compound & space group & method & shear modulus μ [GPa] & Young's modulus E [GPa] & observed \\
\hline
Sn$_2$Ti$_{14}$O$_3$ & No. 12 & r2SCAN & 79 & 199 & - \\
Cd$_2$Sr$_2$SbAsF$_2$ & No. 51 & r2SCAN+rVV10 & 27 & 68 & - \\
BeSr$_2$Si$_2$O$_7$ & No. 113 & r2SCAN & 63 & 160 & - \\
CoAcSi & No. 198 & r2SCAN & 35 & 94 & - \\
cubic hafnium oxide & No. 225 & r2SCAN & 123 & 321 & HfO2 (P21/c): shear modulus 109.2 GPa (powder, sonic resonance at room temperature); HfO2 (monoclinic, P21/c): Young's modulus 240 GPa (298 K) \\
Hf5Si3N & P63/mcm & PBEsol & 121 & 295 & - \\
calcium metaplumbate & No. 62 & r2SCAN & 58 & 151 & - \\
TiZrCu$_2$Tl$_2$Te$_6$ & No. 12 & r2SCAN & 17 & 45 & - \\
silica & No. 122 & r2SCAN & 32 & 68 & SiO2 (amorphous): Young's modulus 70 GPa (293 K); SiO2 (amorphous, fused quartz): shear modulus 31 GPa (293 K) \\
L12 Al$_3$Lu & - & r2SCAN & 76 & 177 & - \\
In$_2$Sc$_6$N & No. 225 & r2SCAN & 43 & 110 & - \\
NbTi$_2$C$_3$ & No. 62 & r2SCAN & 210 & 505 & - \\
Ti$_2$Ga$_2$O$_7$ & No. 10 & r2SCAN & 88 & 229 & - \\
Ga$_{15}$InCdHg$_7$O$_{32}$ & No. 160 & r2SCAN+rVV10 & 50 & 136 & - \\
RuTa$_3$ & No. 123 & r2SCAN & 103 & 271 & - \\
ZrHf$_3$MgCa$_3$O$_{12}$ & No. 146 & r2SCAN & 67 & 173 & - \\